Calculated properties

Mn2OSe (space group R-3m); GGA-PBEsol; lattice constant a: 3.298 Å; lattice constant c: 16.84 Å; density: 6.432 g/cm³; mean distance to the nearest neighbour: 2.286 Å
InGaNAs (space group P3m1); r²SCAN; lattice constant a: 3.687 Å; lattice constant c: 6.474 Å; density: 5.960 g/cm³; mean distance to the nearest neighbour: 2.244 Å
Hf2Ag (space group I4/mmm), +3% biaxial strain in the (001) plane; GGA-PBEsol; lattice constant a: 3.273 Å; lattice constant c: 11.37 Å; density: 12.67 g/cm³; mean distance to the nearest neighbour: 2.971 Å; shortest distance from Ag to its first shell of neighbours: 2.971 Å; longest distance from Ag to its first shell of neighbours: 3.273 Å
SiPCl (space group P1), uniaxial strain ε = -1.6% along [001]; r²SCAN+D3(BJ); lattice constant a: 5.448 Å; lattice constant b: 5.448 Å; lattice constant c: 6.065 Å; density: 2.019 g/cm³; mean distance to the nearest neighbour: 2.074 Å; shortest distance from Si to its first shell of neighbours: 2.050 Å
Zn2As3I (space group C2/c), uniaxial strain ε = -1.5% along [010]; GGA-PBE; lattice constant a: 8.124 Å; lattice constant b: 9.230 Å; lattice constant c: 7.838 Å; density: 5.535 g/cm³; mean distance to the nearest neighbour: 2.531 Å; shortest distance from As to its first shell of neighbours: 2.452 Å
ZrVSiGe (space group Pmm2); GGA-PBEsol; lattice constant a: 3.615 Å; lattice constant b: 7.318 Å; lattice constant c: 4.837 Å; density: 6.304 g/cm³; mean distance to the nearest neighbour: 2.561 Å; shortest distance from Ge to its first shell of neighbours: 2.510 Å
ordered Ba0.5Sr0.5ZrO3 (space group P4/mmm), +1% (001) biaxial strain; r²SCAN; lattice constant a: 4.220 Å; lattice constant c: 8.316 Å; density: 5.644 g/cm³; mean distance to the nearest neighbour: 2.261 Å; shortest distance from O to its first shell of neighbours: 2.053 Å; longest distance from O to its first shell of neighbours: 2.110 Å
ScZrRu3Ni3 (space group P-4m2), at 2.5 GPa; GGA-PBEsol; lattice constant a: 3.823 Å; lattice constant c: 7.378 Å; density: 9.479 g/cm³; mean distance to the nearest neighbour: 2.637 Å; shortest distance from Ru to its first shell of neighbours: 2.630 Å; longest distance from Ru to its first shell of neighbours: 2.703 Å
NaLiTi4O8 (space group F-43m); GGA-PBE; lattice constant a: 8.590 Å; density: 3.661 g/cm³; mean distance to the nearest neighbour: 2.027 Å
Li3LaBi2 (space group P-3m1); GGA-PBEsol; lattice constant a: 4.687 Å; lattice constant c: 7.456 Å; density: 6.763 g/cm³; mean distance to the nearest neighbour: 2.908 Å; shortest distance from La to its first shell of neighbours: 3.306 Å; longest distance from La to its first shell of neighbours: 3.784 Å [experiment: a = 4.701, c = 7.543 Å (200 K, diffraction)]
AgBiO2 (space group Pmc2_1), +1% (001) biaxial strain; GGA-PBE; lattice constant a: 4.663 Å; lattice constant b: 6.024 Å; lattice constant c: 4.806 Å; density: 8.581 g/cm³; mean distance to the nearest neighbour: 2.271 Å; shortest distance from Ag to its first shell of neighbours: 2.404 Å
CoNiAl (space group Cm); GGA-PBE; lattice constant a: 12.36 Å; lattice constant b: 2.784 Å; lattice constant c: 4.071 Å; density: 6.874 g/cm³; mean distance to the nearest neighbour: 2.426 Å; β of the conventional cell: 93.69 °